DFT results

Crystal  Symmetry  Theory  Formation energy [eV atom⁻¹]  experimental value
antifluorite lithium sulfide  -  DFT (PBEsol)  -1.35  formation enthalpy -441.4 kJ/mol (298 K)
CdIn2S4  Fd-3m  hybrid DFT (HSE06)  -0.73  -